{"formula": "CaRhNiSi2", "sg": "I-4m2, no. 119", "case": "+2.4% axial strain in the [110] direction", "xc": "PBEsol", "mean density of states in a window of roughly ±0.2 eV centred on EF [states/eV per atom]": 0.580, "strain energy per atom [meV atom⁻¹]": 3.719, "uniaxial stress (+ tensile, − compressive) [GPa]": 2.865}
{"formula": "ThCr2Si2-type LaCo2P2", "sg": "I4/mmm", "case": "at 6 GPa", "xc": "r2SCAN+rVV10", "mean density of states in a window of roughly ±0.2 eV centred on EF [states/eV per atom]": 0.563, "DOS spin polarization near EF [%]": 23.53, "largest local spin magnetic moment μ_spin [Bohr magnetons]": 0.666, "lab value": "LaCo2P2 (tetragonal, I4/mmm) at ambient pressure: ordered moment 0.4 μB (for Co)"}
{"formula": "AlGa3N3P", "sg": "Cm", "xc": "optB88-vdW", "mean density of states in a window of roughly ±0.2 eV centred on EF [states/eV per atom]": 0.031}
{"formula": "SrZn2GaGe", "sg": "Imm2, no. 44", "xc": "optB86b-vdW", "mean density of states in a window of roughly ±0.2 eV centred on EF [states/eV per atom]": 0.218}